rhombohedral InCl3 [R-3c] / r2SCAN+rVV10 / formation energy: -1.40 eV/atom; vs expt.: InCl3 (C2/m): formation enthalpy = -128.5 kcal/mol, or -1.393 eV/atom (298 K)
RaSrSn2O6 [Fm-3m] / DFT (r2SCAN) / formation energy: -2.39 eV/atom
cubic NiAsSe [P213] / DFT (r2SCAN) / formation energy: -0.31 eV/atom
Sr2OsH6 [Fm-3m] / DFT (r2SCAN) / formation energy: -0.69 eV/atom
α-quartz SiO2 / DFT (r2SCAN) / formation energy: -3.02 eV/atom; vs expt.: formation enthalpy = -3.147 eV/atom (298 K, Kubaschewski thermochemical tables)
NiSn17OSe35 [Cm] / r2SCAN+rVV10 / formation energy: -0.44 eV/atom
cubic AcPo [Fm-3m] / DFT (PBE) / formation energy: -1.17 eV/atom
hexagonal Ti3Rh2In3 [P-62m] / r2SCAN+rVV10 / formation energy: -0.56 eV/atom
orthorhombic Ga2Te2Se [Imm2] / HSE06+D3 / formation energy: -0.47 eV/atom
monoclinic Mg4PtO6 [C2/m] / DFT (r2SCAN) / formation energy: -2.34 eV/atom
tetragonal NbMo4B2As [I4/mcm] / r2SCAN+rVV10 / formation energy: -0.39 eV/atom
PdBi [P63/mmc] / DFT (PBE) / formation energy: -0.31 eV/atom
tetragonal KAuH2 [P4/mmm] / DFT (r2SCAN) / formation energy: -0.28 eV/atom
cubic FrPaO3 [Pm-3m] / r2SCAN+rVV10 / formation energy: -3.27 eV/atom
cubic ZrMo3 [Pm-3n] / DFT (r2SCAN) / formation energy: 0.26 eV/atom
hexagonal YNi4Cu [P63/mmc] / DFT (r2SCAN) / formation energy: -0.27 eV/atom
tetragonal U2NiC2 [I4/mmm] / DFT (r2SCAN) / formation energy: -0.28 eV/atom
rhombohedral Eu2BeSiF2 [R3m] / hybrid DFT (HSE06) / formation energy: -2.08 eV/atom
TbScAl4 [R-3m] / DFT (r2SCAN) / formation energy: -0.55 eV/atom
tetragonal ThRhP [I41md] / DFT (r2SCAN) / formation energy: -1.44 eV/atom
rhombohedral MoS2 / r2SCAN+rVV10 / formation energy: -0.99 eV/atom; vs expt.: MoS2 (P63/mmc): formation enthalpy = -65.8 kcal/mol (298 K, crystalline, fluorine bomb calorimetry)
scheelite-type SrZnF4 / r2SCAN+rVV10 / formation energy: -3.43 eV/atom
hexagonal Th2HfTe3S3 [P-62m] / r2SCAN+rVV10 / formation energy: -1.60 eV/atom
trigonal Li3AlSe3 [P3m1] / DFT (r2SCAN) / formation energy: -1.25 eV/atom
rhombohedral MgBe2N2 [R-3m] / HSE06+D3 / formation energy: -0.93 eV/atom
trigonal Li2Lu2Cu2P3 [P-3m1] / DFT (r2SCAN) / formation energy: -0.94 eV/atom
LiMg2Si [Fm-3m] / DFT (r2SCAN) / formation energy: -0.03 eV/atom
tetragonal Zr3Rh4Cd2 [I4/mmm] / r2SCAN+rVV10 / formation energy: -0.66 eV/atom
L21 UAu2In / DFT (r2SCAN) / formation energy: -0.48 eV/atom
tetragonal SrRuSi [P4/nmm], no spin / DFT (PBE) / formation energy: -0.58 eV/atom
orthorhombic Ce3B2C3 [Cmmm] / r2SCAN+rVV10 / formation energy: -0.41 eV/atom
orthorhombic ThRe2SiC [Cmcm] / DFT (r2SCAN) / formation energy: -0.52 eV/atom